First-principles data

1. Hf4Mg4SbAs3 (Amm2): r²SCAN+rVV10 (remark: doubtful: it includes the strain energy of another functional's geometry) formation energy referenced to the I4/mmm phases of MgHfSb and MgHfAs 16.23 meV per atom
2. Co2HfSi2 (I4/mmm), Y substituting for Hf, 1 in 5: GGA-PBEsol energy of substitution -0.20 eV
3. Ir2TaScCa, thin film exposing the (100) face, t ≈ 9 Å, outermost Ir atoms replaced with Rh: HSE electronic density of states near the Fermi level (within about 0.2 eV) 0.462 states/eV per atom, electron spin polarization in an energy window around EF 11.32 %, maximum local spin moment 0.443 μ_B
4. Ir2Ga9 (Pc): HSE03 electronic density of states near the Fermi level (within about 0.4 eV) 0.185 states/eV per atom
5. Sn2PbCaTe3S (C2/m): MACE-MPA-0 (machine-learned potential) VRH shear modulus G 21.54 GPa, Young's modulus (Voigt–Reuss–Hill average) 54.94 GPa, Γ-point frequency of the computational cell's topmost phonon branch 178.7 cm-1, ν (Hill average) 0.275, polycrystalline longitudinal sound velocity 3.454 km/s, polycrystalline transverse sound velocity 1.923 km/s
6. Sn2Ag2La(100) slab (I4/mmm), 6.8 Å thin film: r²SCAN work function 3.84 eV
7. Ru4Co5Ir3 (C2): MACE-MPA-0 (machine-learned potential) Γ-point frequency of the computational cell's topmost phonon branch 201.3 cm-1, formation energy referenced to the Immm phases of RuCo2 and RuIr2 -9.418 meV per atom
8. Ti6Hf2C5 (Cm), neutral Ti antisite on the Hf site (4-fold site), 26-atom supercell, elemental reference states: r²SCAN E_form -0.06 eV
9. W3PN2 (R32): r²SCAN (remark: doubtful: the cell and its end members may not have kept one structure) formation energy referenced to the P-6m2 phases of WN and WP 250.1 meV per atom
10. MoV2Ge6 (C222): HSE12s theoretical energy gap 0.00 eV
11. MoCr (Pm-3m), (110) surface, 12.7 Å film: DFT-LDA theoretical energy gap 0.00 eV
12. CuMg2Ca2(11-20) slab (R-3m), 7.8 Å thin film: HISS theoretical energy gap 0.00 eV
13. ZnCu3Ni4 (I4/mmm): PET-OMat-S (machine-learned potential) average volume per atom 11.4 Å³ per atom
14. Al2CuRu3(10-10) slab (P-3m1), 3.6 Å thin film: rev-vdW-DF2 work function 4.65 eV
15. Cd2Pb6SeTe7 (Pm), neutral Te antisite on the Pb site (site 5 of 6), 32 atoms/cell: HSE theoretical largest spacing between adjacent energy levels near the Fermi level 0.914 eV, theoretical energy of the lowest unoccupied state relative to the highest occupied state 0.914 eV
16. Hf5Se4 (I4/m), neutral vacancy on the Se sublattice, in the hafnium-rich limit, using a cell of 27 atoms: GGA-PBEsol E_form 1.81 eV
17. ScPdAg (I4mm), Co substituting for Pd, 1 in 9: HSEsol electronic density of states near the Fermi level (within about 0.4 eV) 0.437 states/eV per atom, electron spin polarization in an energy window around EF -0.01 %, total magnetic moment per cell 1.547 μ_B, maximum local spin moment 1.982 μ_B
18. half-Heusler RuHfSb(110) slab, 4.4 Å thin film: r²SCAN surface energy 1.54 J/m2
19. W4Nb3(0001) slab (R-3m), 12.9 Å thin film: mBEEF (remark: doubtful: it includes the strain energy of another functional's geometry) surface energy 3.03 J/m2
20. AgNCO (Cmcm), Na substitutional on Ag, x_Na = 8.33%: DFT-LDA theoretical largest spacing between adjacent energy levels near the Fermi level 2.120 eV, theoretical energy of the lowest unoccupied state relative to the highest occupied state 2.120 eV; vs observed: undoped AgNCO (Cmcm): optical gap 4.0 eV (optical)
21. Au3Y (Pmmn), Ga substitutional on Au (site 1 of 2), 1 of 24 replaced: vdW-DF2 electronic density of states near the Fermi level (within about 0.4 eV) 0.364 states/eV per atom
22. In2Al5GaSe4S4 (Cm): PET-OMAD-S+D3(BJ) (machine-learned potential) formation energy from the elements -0.65 eV/atom
23. Mo3WSe2Te6 (Cm), neutral vacancy on the Se sublattice (site 1 of 2), 24-atom supercell, elemental reference states: HSE (remark: doubtful: it includes the strain energy of another functional's geometry) E_form 3.56 eV
24. CuPt5Mg2 (I4/mmm), neutral Cu antisite on the Mg site, 32 atoms/cell: mBEEF electronic density of states near the Fermi level (within about 0.4 eV) 0.601 states/eV per atom
25. W4TaGe2Si8 (I4/mmm), As substitutional on Ge, x_As = 25%: r²SCAN+D3(BJ)-ATM electronic density of states near the Fermi level (within about 0.4 eV) 0.176 states/eV per atom
26. WCaO4 (I41/a), Ru substitutional on Ca, 1 of 8 replaced: optPBE-vdW (remark: doubtful: it includes the strain energy of another functional's geometry) energy of substitution 9.00 eV
27. Rh2AsBi (P21/c): PET-OMat-S (machine-learned potential) VRH shear modulus G 37.34 GPa, Young's modulus (Voigt–Reuss–Hill average) 100.7 GPa, ν (Hill average) 0.349, polycrystalline longitudinal sound velocity 3.869 km/s, polycrystalline transverse sound velocity 1.863 km/s, θD^el 234.1 K
28. Co2Ca3O6 (R-3c), Mn substitutional on Co (site 1 of 2), 1 of 8 replaced: HSE theoretical largest spacing between adjacent energy levels near the Fermi level 2.227 eV, theoretical energy of the lowest unoccupied state relative to the highest occupied state 2.227 eV, total magnetic moment per cell 14 μ_B, maximum local spin moment 3.092 μ_B; vs observed: Co2Ca3O6 (R-3c): band gap 1.35 eV (film, UV-visible absorption)
29. MnVZr2Ge2 (P-4m2), Fe substitutional on Mn, 1 of 4 replaced: r²SCAN+rVV10 (remark: doubtful) electronic density of states near the Fermi level (within about 0.4 eV) 0.526 states/eV per atom, electron spin polarization in an energy window around EF -1.82 %, total magnetic moment per cell 4.955 μ_B, maximum local spin moment 3.334 μ_B
30. AlGa3PAs3 (Pmm2): BEEF-vdW theoretical largest spacing between adjacent energy levels near the Fermi level 1.084 eV, theoretical energy of the lowest unoccupied state relative to the highest occupied state 1.084 eV
31. La2YScO6 (R3): HSE formation energy from the elements -3.56 eV/atom
32. BiKSSe(11-20) slab (R3m), 10.4 Å thin film: DFT-LDA (remark: doubtful: it includes the strain energy of another functional's geometry) surface energy 0.57 J/m2